When YbTe (Fm-3m) (on the r2SCAN+rVV10 structure) is calculated with HISS, the calculated bandgap energy is 1.37 eV. As measured, it has an optical gap of 1.8 eV (optical absorption).
We ran PBE0 on tetragonal BaO2 (I4/mmm) and found that its calculated bandgap energy is 4.48 eV.
When chalcopyrite magnesium silicon phosphide is calculated with HSE06+D3, the calculated bandgap energy is 1.86 eV. As measured, MgSiP2 (I-42d) has a band gap of 2.03 eV (chalcopyrite, 298 K, pseudodirect, E perpendicular to c, photoconductivity).
When Na2Ta4O11 (R-3c) (on the r2SCAN structure) is calculated with DD-r2SCANH with spin-orbit coupling, the calculated bandgap energy is 5.63 eV. Experimentally, it has a band gap of 4.1 eV (powder, UV-vis diffuse reflectance).
When ThSi2-type barium digermanide (I4_1/amd) (on the r2SCAN structure) is calculated with HSE, the calculated bandgap energy is 0.00 eV. In the lab, BaGe2 (orthorhombic, Pnma) shows a band gap of 1.0 eV.
We ran HSE on K3SmGa3B12S12I (P6322) (on the r2SCAN structure) (remark: 4f levels left out) and found that its calculated bandgap energy is 3.45 eV. In the lab, it shows an optical gap of 2.35 eV (diffuse reflectance).
We ran QSGW with the vertex on KBiSe2 (R-3m) (on the r2SCAN+rVV10 structure) and found that its calculated bandgap energy is 1.97 eV. In experiments on it, the band gap is 1.09 eV (powder, diffuse reflectance).
When Na2In2GeS6 (Cc) (on the r2SCAN+rVV10 structure) is calculated with LC-ωPBE, the calculated bandgap energy is 8.39 eV. As measured, it has a band gap of 3.17 eV (powder, 298 K, UV-vis diffuse reflectance).